First-principles data

Task: estimate the r2SCAN result for CeYNi4 [F-43m] (no spin).
Answer: shear elastic modulus 50 GPa and E-modulus 134 GPa

Task: estimate the r2SCAN+rVV10 result for CsAu₂P [I4₁/amd].
Answer: net magnetic moment μ 0.0 μ_B/atom

Task: estimate the r2SCAN result for CaPb2WO6 [R3].
Answer: volume 14 A^3/atom

Q: What does r2SCAN+rVV10 give for Ca₅Mn₂AgBi₅ [C2]?
A: The volume is 30 A^3/atom.

Q: What does r2SCAN+rVV10 give for LiBaI₃ [R3̄c]?
A: The mass per unit volume is 4.81 g/cm^3, the E_hull (compound itself excluded from the hull) is 65 meV atom⁻¹ and the cohesive energy (E_coh) is 3.38 eV atom⁻¹.

Task: estimate the HSE06 result for GeO2 [Cmcm].
Answer: net magnetic moment μ 0.0 μ_B/atom

Task: estimate the PBE result for BaBiF₅ [C2/c].
Answer: mass per unit volume 6.34 g/cm^3, E_hull (compound itself excluded from the hull) 2 meV atom⁻¹ and cohesive energy (E_coh) 4.53 eV atom⁻¹

Q: What does r2SCAN give for rutile-type IrO₂?
A: The net magnetic moment μ is 0.0 μ_B/atom.

Task: estimate the derived from the RPA on formation and cohesion (on PBEsol's orbitals) result for Li₅Ge [P3̄m1].
Answer: formation energy per lithium atom in the random phase approximation -0.30 eV

Task: estimate the r2SCAN+rVV10 result for RbTlCl₂ [Fm3̄m].
Answer: theoretical energy band gap 4.2 eV

Experimentally, VB (Cmcm) has a volume of 9.43 Å³/atom (diffraction).
Q: What does r2SCAN give for CrB-type VB?
A: The volume is 9 A^3/atom.

Task: estimate the r2SCAN result for KFe3VO7 [P3].
Answer: maximum atomic magnetic moment μ_max 3.64 μB, saturation magnetisation μ_0M_s 0.29 T, abs((N_↑ − N_↓)/(N_↑ + N_↓)) at E_F 100 % and lowest energy among non-FM spin configurations, referenced to FM -213.7 meV per magnetic atom